{"formula": "ordered MgTe0.2Se0.8", "sg": "I4/m, tetragonal", "xc": "r2SCAN+rVV10", "atomic volume [Å3/atom]": 21.4}
{"formula": "U3GeSi4", "sg": "Amm2", "xc": "r2SCAN", "site magnetic moment (max.) [μB]": 2.28, "μ0M [T]": 0.00, "magnitude of the spin polarisation P at the Fermi energy [%]": 0.00, "energy gain of the FM state over the most stable alternative spin configuration [meV per magnetic atom]": -47}
{"formula": "LiHTeO4 (1 0 0)", "sg": "Pc, monoclinic", "xc": "r2SCAN+D4", "surface energy per unit area [J/m2]": 0.55}
{"formula": "Co2Pt6B (1 1 1)", "sg": "Fm-3m, cubic", "xc": "r2SCAN", "electron work function [eV]": 5.44}
{"formula": "Hg4Cd30Te", "sg": "C2/m", "xc": "r2SCAN+rVV10", "shear modulus [GPa]": 10, "Young's modulus of elasticity [GPa]": 29}
{"formula": "LiSr2Mg2GaN4", "sg": "P21/m, monoclinic", "xc": "r2SCAN", "magnetization M [μB/atom]": 0.00}
{"formula": "Y6Pt7Zn (3-2-12)", "sg": "R-3, rhombohedral", "xc": "r2SCAN", "electron work function [eV]": 3.43}
{"formula": "Ta4Pd", "sg": "I4/mmm, tetragonal", "xc": "r2SCAN", "calculated bandgap [eV]": 0.00}
{"formula": "NaCo12Ni8InGaB6", "sg": "F-43m, cubic", "xc": "r2SCAN", "ΔEf [eV per atom]": -0.12}
{"formula": "TlPt2Se3", "sg": "P-3m1, trigonal", "xc": "the study of doping limits (r2SCAN, against HSE06's band edges)", "p-type dopability limit above the valence band edge [eV]": -0.65}
{"formula": "PbSiC2", "sg": "P-4m2", "xc": "r2SCAN", "atomic volume [Å3/atom]": 13.8}
{"formula": "Tb6Zr6N11", "sg": "Cm, monoclinic", "xc": "r2SCAN", "D_calc [g/cm³]": 8.58, "formation energy with respect to competing phases [meV/atom]": 15, "N(EF) [per eV per atom]": 0.26}
{"formula": "PbGe4O10", "sg": "Pnnm", "xc": "G0W0@r2SCAN", "calculated G₀W₀ quasiparticle band gap [eV]": 2.75}
{"formula": "TlBa2SbO6", "sg": "C2/m, monoclinic", "xc": "r2SCAN", "magnetization M [μB/atom]": 0.00}
{"formula": "LaPaO4", "sg": "R-3m", "xc": "HSE06", "calculated smallest direct gap [eV]": 5.20}
{"formula": "SrIn2S4", "sg": "Cccm, orthorhombic", "case": "Cd_{In} defect", "xc": "the study of a defect (r2SCAN+rVV10, against HSE06's band edges, with one trapped carrier's self-interaction removed)", "energy of formation of the defect with the Fermi energy at the gap centre, in the growth limit that favours it [eV]": 0.82}
{"formula": "CsSc5Hf2Te12", "sg": "P-3, trigonal", "xc": "r2SCAN+rVV10", "weighted surface energy of the Wulff shape [J/m2]": 0.35, "percentage of total facet area from the dominant form in the equilibrium morphology [%]": 54, "ECS flatness": 2.58, "elongation of the equilibrium crystal shape": 1, "sphericity (Wulff construction)": 0.79, "ΔEf (5 nm particle) [eV per atom]": -1.189}
{"formula": "CsCo4Ge3", "sg": "P4/mmm", "case": "(001) surface", "xc": "r2SCAN+rVV10", "surface energy per unit area [J/m2]": 0.48}
{"formula": "Ta2Au2N (0001)", "sg": "P-3m1, trigonal", "case": "slab: large", "xc": "RPBE", "Ead of H using RPBE [eV]": 0.20, "OH adsorption energy using the revised PBE functional of Hammer, Hansen and Nørskov [eV]": 0.68, "RPBE adsorption energy difference ΔE_H − ΔE_OH [eV]": -0.49}
{"formula": "Ru5Rh7 (0001)", "sg": "R-3m, rhombohedral", "xc": "PET-MAD", "machine learning force field (MLFF) energy of nondissociative N2 adsorption at MLFF-relaxed geometries [eV]": -0.71}
{"formula": "Mg2BeGa4Al2Te12", "sg": "C2, monoclinic", "xc": "r2SCAN", "magnetization M [μB/atom]": 0.00}
{"formula": "Bi8Ti16O43", "sg": "P1, triclinic", "xc": "r2SCAN", "ΔEf [eV per atom]": -2.75}
{"formula": "In2S3", "sg": "Ia-3, cubic", "xc": "r2SCAN+rVV10", "atomic volume [Å3/atom]": 22.8, "measured": "In2S3 (R-3c): volume 21.83 Å³/atom (diffraction)"}
{"formula": "Rh4Pd4Zn6Te", "sg": "I4mm, tetragonal", "xc": "r2SCAN", "D_calc [g/cm³]": 10.23, "energy of cohesion [eV per atom]": 3.75, "N(EF) [per eV per atom]": 0.246}